Computed values

Q: What does DFT (r2SCAN) give for orthorhombic AlGa2Co (Cmcm, no. 63)?
A: The volume is 13.9 Å³ per atom.

Task: estimate the DFT (r2SCAN) result for alpha-Ga4GeO8 (C2/m).
Answer: volume 10.9 Å³ per atom
As measured, Ga4GeO8 (C2/m) has a volume of 10.84 Å³/atom (diffraction).

Task: estimate the DFT (r2SCAN) result for hexagonal In3Pd2Gd3 (P-62m, no. 189).
Answer: volume 23.9 Å³ per atom

Task: estimate the DFT (r2SCAN) result for hexagonal Sn3SrO4 (P-62c, no. 190).
Answer: volume 18.2 Å³ per atom

Task: estimate the DFT (r2SCAN) result for hexagonal PdMgCe (P-62m, no. 189).
Answer: volume 23.3 Å³ per atom
In experiments on it, the volume is 23.25 Å³/atom (diffraction).

Task: estimate the r2SCAN+U result for triclinic V5Li4O10 (P-1, no. 2).
Answer: volume 9.4 Å³ per atom

Task: estimate the r2SCAN+rVV10 result for TlTe2 (Cmcm).
Answer: volume 36.3 Å³ per atom

Task: estimate the DFT (r2SCAN) result for tetragonal V4Ta11 (P4_2/mnm, no. 136).
Answer: volume 17.1 Å³ per atom

Task: estimate the DFT (r2SCAN) result for Sc6WO12 (R-3).
Answer: volume 11.3 Å³ per atom
Experiment gives it a volume of 11.64 Å³/atom (diffraction).

Task: estimate the r2SCAN+U result for orthorhombic Cu24SrBa7O32 (Fmmm, no. 69).
Answer: volume 14.8 Å³ per atom

Task: estimate the DFT (r2SCAN) result for trigonal GeO2 (P-31m, no. 162).
Answer: volume 9.1 Å³ per atom
In experiments on GeO2 (P42/mnm), the volume is 9.23 Å³/atom (diffraction).

Q: What does B3LYP give for triclinic Zr8PtPb7O24 (P1, no. 1)?
A: The volume is 14.8 Å³ per atom.

Task: estimate the DFT (r2SCAN) result for PrCu3Ga2 (Cmmm).
Answer: volume 16.3 Å³ per atom

Q: What does r2SCAN+rVV10 give for monoclinic Sn2Cd2SbP3 (C2, no. 5)?
A: The volume is 27.3 Å³ per atom.

Task: estimate the DFT (r2SCAN) result for cubic InNi4U (F-43m, no. 216).
Answer: volume 14.3 Å³ per atom

Task: estimate the r2SCAN+U result for orthorhombic ZrCaO3 (Pnma, no. 62).
Answer: volume 12.9 Å³ per atom
Experimentally, it has a volume of 12.87 Å³/atom (diffraction).

Q: What does DFT (r2SCAN) give for NbWSi (Pnma)?
A: The volume is 15.5 Å³ per atom.

Q: What does DFT (r2SCAN) give for triclinic FeLu8Ge3O20 (P1, no. 1)?
A: The volume is 13.3 Å³ per atom.

Task: estimate the DFT (r2SCAN) result for Zr2RuGa3 (P63/mmc).
Answer: volume 16.7 Å³ per atom

Q: What does DFT (r2SCAN) give for orthorhombic HfCs2O3 (Cmcm, no. 63)?
A: The volume is 21.5 Å³ per atom.

Q: What does DFT (r2SCAN) give for tetragonal Pb2Er4C (I4/mmm, no. 139)?
A: The volume is 25.5 Å³ per atom.

Task: estimate the DFT (r2SCAN) result for tetragonal Mo2CaO4 (I-4m2, no. 119).
Answer: volume 11.7 Å³ per atom

Task: estimate the r2SCAN+rVV10 result for monoclinic RhAgTe4 (P2/m, no. 10).
Answer: volume 26.3 Å³ per atom

Task: estimate the DFT (r2SCAN) result for trigonal Sr10O25P6 (P3, no. 143).
Answer: volume 14.6 Å³ per atom